Simulation summary

r2SCAN+rVV10 predicts that Ba3HfSiSe7 (space group P63) has a magnetization M of 0.00 Bohr magnetons per atom.

BEEF-vdW predicts that CaRh2P2 (space group I4/mmm) (compare: structure) has an E_f (BEEF-vdW) of -0.934 eV/atom, a Bayesian error estimate for the energy of formation (BEEF-vdW) of 0.105 eV/atom, a standard deviation σ of ΔE vs. the lower-energy crystal structure in the trial report of 50 meV per atom and an ensemble probability of a negative energy relative to the trial's reported lower-energy structure of 41 %.

DFT (r2SCAN) gives LuNbB4 (space group P6/mmm) a magnetization M of 0.00 Bohr magnetons per atom.

linear response in r2SCAN predicts that LaPdIn (space group P-62m) has an electron-phonon coupling constant of 1.10. In experiments on it, the electron–phonon coupling constant is 0.48 (polycrystal, by McMillan's formula, McMillan formula from Tc and calorimetric Debye temperature).

DFT (r2SCAN) predicts that YTa2O6 (space group Pmn21) has a theoretical density of 7.83 g/cm³, a formation energy ΔEcp relative to the most competing phases of 127 meV per atom, a cohesive energy of 7.33 eV/atom and a density of states at the Fermi level of 0.22 per eV per atom.

r2SCAN+rVV10 gives Zr2SiAs3 (space group P-4m2) a magnetization M of 0.00 Bohr magnetons per atom.

DFT (r2SCAN) predicts that CaPdAl (space group Cmcm) has a current spin polarisation (positive for majority spin) of 0.0 %.

a learned potential, harmonic, on a structure that the potential relaxed and DFT didn't gives PtPb2 (space group Pa-3) a MLIP-predicted lowest ω_opt(Γ) (< 0 if imaginary) of 26 cm⁻¹, a MLIP highest zone-center phonon frequency without the non-analytical correction of 143 cm⁻¹, a lowest cell-doubling zone-boundary phonon frequency (MLIP, imaginary modes shown as negative) of 22 cm⁻¹, a largest imaginary phonon frequency from a machine-learning potential (given as negative, 0 if none) of 0 cm⁻¹, a highest phonon wavenumber calculated with a machine-learning force field of 143 cm⁻¹ and a first moment of the normalised phonon DOS from a machine-learned potential of 83 cm⁻¹.

DFT (PBEsol) predicts that ScPd5H3 (space group Amm2) has a mean atomic volume of 10.9 A^3/atom.

r2SCAN+rVV10, from the Fermi surface gives V3AsN (space group Cmcm) a mean plasma energy ħω_p of 3.05 eV.

DFT (PBEsol) predicts that Rh2H3 (space group P-4m2) has an elastic bulk modulus of 210 GPa, a G of 10 GPa and an elastic modulus of 30 GPa.

r2SCAN+rVV10 predicts that In5Sb (space group P6/mmm) has a magnetization M of 0.00 Bohr magnetons per atom.